DFT results

formula  space group  system  method  result  expt.
CoNiSn  P-62m  -  r2SCAN+rVV10  atomic volume 13.6 A^3/atom  CoNiSn (P63/mmc): volume = 12.76 Å³/atom (diffraction)
SrZrP2O8  P-3m1  -  hybrid DFT (HSE06)  theoretical minimum direct band gap 5.634 eV; hole effective mass (harmonic mean over directions) 2.130 m_0  -
YZn2Ga2  I4/mmm  -  DFT (PBEsol)  density of states N(E) averaged over approximately E_F ± 0.2 eV 0.226 states/eV per atom  -
FePt6Ni  P4/mmm  +2% biaxial strain in the (001) plane, other dimensions held  DFT (PBEsol)  density of states N(E) averaged over approximately E_F ± 0.2 eV 1.193 states/eV per atom; max. atomic spin moment m_s 3.197 Bohr magnetons; total energy per atom referenced to zero strain 19.02 meV atom⁻¹; mean biaxial stress (tension positive) 10.24 GPa  -